Simulation summary

With DFT (LDA), we obtain for a 2D sheet of CdI2-type MgI2 (2L) a cleavage energy of 0.1 J/m2.
With DFT-PBEsol, we obtain for CuZr2 (C2/m) a lattice constant a of 10.47 Å, a lattice constant b of 3.205 Å, a lattice constant c of 8.091 Å, a density of 7.243 g/cm³, a mean distance to the nearest neighbour of 2.637 Å and a β of the conventional cell of 123.8 °.
Calculations on the (100) surface plane of Nb2Mo3 (C2/m) (6.5 Å thick) with DFT-PBE yield a density of states within about 0.2 eV of the Fermi level of 1.206 states/eV per atom.
With optB88-vdW, we obtain for molybdite (MoO3) a theoretical smallest direct gap of 2.720 eV. When MoO3 (orthorhombic alpha-MoO3, Pnma) is measured, the smallest direct gap is 3.2 eV (nanostructure, diffuse reflectance spectroscopy).
With DFT-PBEsol, we obtain for the (100) surface of TiVO4 (P-421m) (9.1 Å film) (remark: doubtful) a density of states within about 0.2 eV of the Fermi level of 0.228 states/eV per atom and a spin polarisation near the Fermi level of 97.35 %.
Calculations on PbSnI6 (R3) with r²SCAN+D3(BJ) yield a formation energy of -0.8 eV/atom.
With HSE06@PBE, we obtain for a neutral Ge-on-Sn antisite (site 2 of 2) in Sn3GeO8 (Immm) (24-atom cell) a theoretical widest gap near the Fermi level of 1.882 eV and a theoretical gap between filled and empty levels of 1.882 eV.
With rev-vdW-DF2, we obtain for a sheet of GeSb2Se4 (R3m) (1 layer) a mean distance to the nearest neighbour of 2.785 Å, a height between the outermost atoms of 10.53 Å and a lattice constant a of 3.988 Å.
With DFT-PBEsol, we obtain for the (100) surface plane of Sr2HfSnO6 (I4/m) (8.5 Å thick) a theoretical band gap of 2.5 eV.
Calculations on neutral antisite cobalt on the germanium sublattice in ordered CoGe0.25Si0.75 (R3) (calculated in a cell of 32 atoms) with optB86b-vdW (remark: doubtful: the moment doesn't fit the electron count, so bands are partly filled on this k-mesh) yield a theoretical gap between filled and empty levels of 0.000 eV.
With r²SCANh+D4, we obtain for ordered CdCl1.5Br0.5 (P3m1) a theoretical widest gap near the Fermi level of 4.166 eV and a theoretical gap between filled and empty levels of 4.166 eV.
With DFT-PBEsol, we obtain for TaVTi2O8 (Immm) (remark: doubtful: it includes the strain energy of another functional's geometry) an energy of mixing from TaTiO4 and VTiO4 in the Cmmm structure of -56.58 meV/atom.
Calculations on GeSe2 (P3121) with DFT-PBEsol yield a density of 4.885 g/cm³, a mean distance to the nearest neighbour of 2.389 Å, a lattice constant a of 6.072 Å, a lattice constant c of 7.365 Å and a mean distance from Ge to its 4 nearest neighbours of 2.392 Å. Measurements on GeSe2 (layered, α-GeS2 type, P21/c) find a density of 4.39 g/cm³.
With DFT-PBEsol, we obtain for ScInSi2O7 (C2) an energy of mixing from In2Si2O7 and Sc2Si2O7 in the C2/m structure of 3.454 meV/atom.
With PET-OMat-S (machine-learned potential), we obtain for the neutral chlorine vacancy in Cs2PdCl4 (P4/mmm) (28-atom simulation cell, with respect to the elemental phases) a formation energy of 2.5 eV.
Calculations on PtNiGeSi (P4mm) with PET-OMat-S (machine-learned potential) yield a formation energy of -0.4 eV/atom.
With DFT-PBEsol, we obtain for the neutral selenium vacancy in a sheet of HfSSe (calculated in a cell of 36 atoms) (remark: doubtful) a work function of 4.9 eV.
With PBE0, we obtain for ordered Li3Sb0.5As0.5 (Amm2) a theoretical band gap of 1.7 eV.
With DFT-PBE, we obtain for InI3O9 (P63) (remark: doubtful) a formation energy of -0.6 eV/atom.
Calculations on the (11-20) surface plane of K4ZnPAs (R3m) (8.5 Å thick) with MACE-MPA-0 (machine-learned potential) yield a surface energy of 0.3 J/m2.
Calculations on ordered Cd0.2Zn0.8O (Cm) with PBE0@PBE yield a theoretical widest gap near the Fermi level of 2.640 eV and a theoretical gap between filled and empty levels of 2.640 eV.
With DFT-PBE, we obtain for RuCoNi2Si8 (R-3m) a volume of 14 Å³/atom.
With DFT-PBE, we obtain for ZrMoTe8 (P422) a volume of 31 Å³/atom.
Calculations on Cs2LiCoF6 (R-3m) with DFT-PBEsol yield a volume of 16 Å³/atom.
With SevenNet-0 (machine-learned potential), we obtain for NaLuS2 (R-3m) a volume of 22 Å³/atom. In experiments on it, the volume is 21.69 Å³/atom (300 K, diffraction).
With DFT (LDA), we obtain for ScZr2CN2 (P3m1) a density of states within about 0.4 eV of the Fermi level of 0.201 states/eV per atom.
Calculations on ZrCuSiAs (P4/nmm) with PET-MAD-S 1.6 (machine-learned potential) yield a volume of 16 Å³/atom.
With DFT-PBEsol, we obtain for HfMn3Fe3SiGe5 (P2) a formation energy of -0.4 eV/atom.
With PBE+D3(BJ), we obtain for substitutional chromium on the molybdenum site in ordered W0.5Mo0.5Se2 (P-6m2) (1 of 4 replaced) (remark: doubtful) a substitution energy of 0.7 eV.
With DFT (LDA), we obtain for the (11-20) surface plane of PdNiSeTe (P3m1) (4.0 Å thick) a work function of 4.8 eV.
Calculations on the (100) surface plane of TaNiSi2 (Pmn21) (4.1 Å thick) with DFT (r2SCAN) yield a density of states within about 0.2 eV of the Fermi level of 0.528 states/eV per atom.
Calculations on the (010) surface plane of ordered Zr0.5Hf0.5O2 (Pmmn) (7.1 Å thick) with DFT (LDA) yield a theoretical band gap of 3.5 eV.